Compound; Symmetry; Case; Method; Remark; Result; measured
elpasolite cesium sodium yttrium chloride; -; at 1 GPa; DFT-LDA; doubtful; hole effective mass (harmonic mean over directions) 1.433 m0; -
willemite-II silicon nitride; -; +2.25% shear strain between [001] and [110]; GFN1-xTB (tight binding); doubtful; hole effective mass (harmonic mean over directions) 2.316 m0; -
trigonal CdZn2S2Se; P3m1; -; PBEsol+D3(BJ); -; hole effective mass (harmonic mean over directions) 0.282 m0; -
cubic CsPbBr3; Pm-3m; -0.8% uniaxial strain along [111]; PW91; -; "hole effective mass (harmonic mean over directions) 0.171 m0; strain energy 0.106 meV/atom; tension-positive uniaxial stress -0.095 GPa"; unstrained CsPbBr3 (Pnma): hole mass = 0.24 m_e (single crystal, angle-resolved photoelectron spectroscopy)
SrHfO3; Cmcm; +1% uniaxial strain along [100], other dimensions held; GGA-PBE; doubtful; hole effective mass (harmonic mean over directions) 1.814 m0; -
monoclinic Mg5ZnO6; C2/m; +1% biaxial strain in the (001) plane; GGA-PBE; -; "hole effective mass (harmonic mean over directions) 1.691 m0; strain energy 1.922 meV/atom; mean biaxial stress (tension positive) 3.420 GPa"; -
molybdenum disulfide; -; sheet, +3% uniaxial strain along a shortest lattice vector; r2SCAN meta-GGA; -; "hole effective mass (harmonic mean over directions) 2.075 m0; strain energy 9.621 meV/atom; 2D uniaxial stress σ (positive in tension) 3.497 N/m"; -
tetragonal barium oxide; P4/nmm; on the lattice of PbO; PBEsol+D3(BJ); doubtful; hole effective mass (harmonic mean over directions) 1.467 m0; -
orthorhombic AsBiO4; Cmcm; -; LDA+U; -; hole effective mass (harmonic mean over directions) 0.590 m0; -
tetragonal Li2MgI4; P-42m; -; GGA-PBEsol; -; hole effective mass (harmonic mean over directions) 0.783 m0; -
trigonal CdZn2S3; P3m1; +1.6% biaxial strain in the (0001) plane; GGA-PBE; -; hole effective mass (harmonic mean over directions) 0.458 m0; -
trigonal ordered In0.25Ga0.75Se0.75S0.25; P3m1; -1% biaxial strain in the (0001) plane; rev-vdW-DF2; -; "hole effective mass (harmonic mean over directions) 0.224 m0; strain energy 1.766 meV/atom; mean biaxial stress (tension positive) -1.049 GPa"; -
monoclinic Sn2CO6; C2; -; PBE+rVV10L; doubtful; hole effective mass (harmonic mean over directions) 4.044 m0; -
rock-salt RbF; Fm-3m; -; GGA-PBE; doubtful; hole effective mass (harmonic mean over directions) 3.263 m0; -
cubic strontium hafnium selenide; Pm-3m; -; LAK; -; "hole effective mass (harmonic mean over directions) 0.526 m0; Hill-averaged shear modulus GH 31.84 GPa; aggregate Young's modulus Y (VRH) 82.47 GPa; elastic stiffness c11 124.9 GPa; elastic stiffness c12 38.16 GPa"; -
cubic ZrPtGe; F-43m; -; r2SCAN meta-GGA; -; hole effective mass (harmonic mean over directions) 0.369 m0; -
rhombohedral BaTiO3; R3m; +2% biaxial strain in the (0001) plane; GGA-PBEsol; -; "hole effective mass (harmonic mean over directions) 1.321 m0; strain energy 9.554 meV/atom; mean biaxial stress (tension positive) 5.847 GPa"; -
triclinic YLaSiGeO7; P1; +2.4% biaxial strain in the (010) plane; GGA-PBEsol; -; "hole effective mass (harmonic mean over directions) 2.662 m0; strain energy 8.377 meV/atom; mean biaxial stress (tension positive) 3.893 GPa"; -
trigonal Al3As2Sb; P3m1; +1% biaxial strain in the (0001) plane, other dimensions held; GGA-PBEsol; -; "hole effective mass (harmonic mean over directions) 0.262 m0; strain energy 2.305 meV/atom; mean biaxial stress (tension positive) 1.500 GPa"; -
orthorhombic zinc silicon nitride; Pna21; -; GGA-PBEsol; doubtful; hole effective mass (harmonic mean over directions) 1.193 m0; -
orthorhombic ordered Zr0.25Ti0.75O2; Cmmm; -; GGA-PBE; -; hole effective mass (harmonic mean over directions) 2.488 m0; -
α-NaVO3; C2/c; +1% biaxial strain in the (100) plane; GGA-PBEsol; doubtful; hole effective mass (harmonic mean over directions) 4.431 m0; -
tetragonal lutetium niobate; P-4m2; -; revPBE; -; hole effective mass (harmonic mean over directions) 1.548 m0; -
CsBi; P21/c; +2.25% shear strain between [001] and [010]; r2SCAN meta-GGA; -; hole effective mass (harmonic mean over directions) 0.619 m0; -